Computed values

Compound, Symmetry, Case, Functional, Remark, Result, experiment
Hg2Cd2MgTe5, "R3m, no. 160", +2% biaxial strain in the (0001) plane, DFT-PBEsol, -, strain energy 5.918 meV per atom; mean in-plane stress σ_∥ (positive = tensile) 1.355 GPa, -
Fe2MnGd2, "Immm, no. 71", -, DFT-PBEsol, -, DOS within ~0.2 eV of E_F 1.122 states/eV per atom; spin polarisation in the vicinity of the Fermi level 0.91 %; largest single-site spin moment (m_max) 7.114 Bohr magnetons, -
CrZnF6, "R-3, no. 148", -2.4% uniaxial strain along [0001], PBEsol+SOC, -, largest single-site spin moment (m_max) 1.896 Bohr magnetons; magnitude of the largest atomic orbital magnetic moment 0.144 Bohr magnetons, -
Co3Ni2, "R-3m, no. 166", -, DFT (r2SCAN), -, density 9.203 g/cm3; average nearest-neighbor distance ⟨d_NN⟩ 2.454 Å; unit-cell edge length a 2.459 Å; c-axis lattice parameter 30.41 Å; average distance from the Co site to its 12 nearest neighbors 2.465 Å, -
Cd4Mg2TeSSe4, "C2/m, no. 12", -1.5% biaxial strain in the (001) plane, DFT (r2SCAN), -, longest Se bond length in the first coordination shell 2.887 Å; lattice strain perpendicular to the (001) planes 1.131 %, -
Rh9WCr2, "P-3m1, no. 164", -, hybrid DFT (HSE06), doubtful, V/N 13.7 Å3/atom, -
aluminium niobate, "P2/c, no. 13", +2% biaxial strain in the (100) plane, PET-MAD-S 1.6+D3(BJ) (machine-learned potential), -, V/N 10.2 Å3/atom, -
orthorhombic LaGaO3, Pnma, +1.2% shear strain between [100] and [010], DD-PBE0, -, theoretical band gap 5.89 eV, unstrained LaGaO3 (Pnma): band gap 4.4 eV
Al2GaIn2P3Sb2, "Cm, no. 8", -, r2SCAN+D3(BJ), -, harmonic mean of the directional hole effective masses 0.285 m_0; alloy formation enthalpy from the Imm2 parent compounds Ga3Al2P3Sb2 and In3Al2P3Sb2 -2.203 meV per atom, -
PdRh2Hf, "P4/mmm, no. 123", -, LAK, -, DOS within ~0.2 eV of E_F 0.942 states/eV per atom; mean carrier speed at the Fermi energy 3.686 10⁵ m/s, -
LaPdSn, P-6m2, -, DFT-PBEsol, -, DOS within ~0.2 eV of E_F 0.472 states/eV per atom; mean carrier speed at the Fermi energy 4.544 10⁵ m/s; polycrystalline shear modulus in the Voigt-Reuss-Hill approximation 27.01 GPa; aggregate Young's modulus Y (VRH) 72.92 GPa; c11 146.3 GPa; c12 104.4 GPa, -
PbGe2Si5, "Cm, no. 8", -, DFT (r2SCAN), -, wavenumber of the lowest-lying optical phonon at the Brillouin zone centre (negative if imaginary) 52.15 1/cm, -
RhAsTe, P213, -, DFT (r2SCAN), doubtful, ε(0) 26.8, -
Sc2O3, Immm, -, hybrid DFT (HSE06), -, theoretical minimum vertical band gap 5.062 eV, Sc2O3 (Ia-3): band gap 6.0 eV (approximate)
Rh5Co, P4/mmm, -, DFT (r2SCAN), doubtful, ΔH_f 0.01 eV atom⁻¹, -
Mo2GeSi3, "P4/nmm, no. 129", -, PET-OMAD-S (machine-learned potential), -, bulk modulus B 194 GPa, -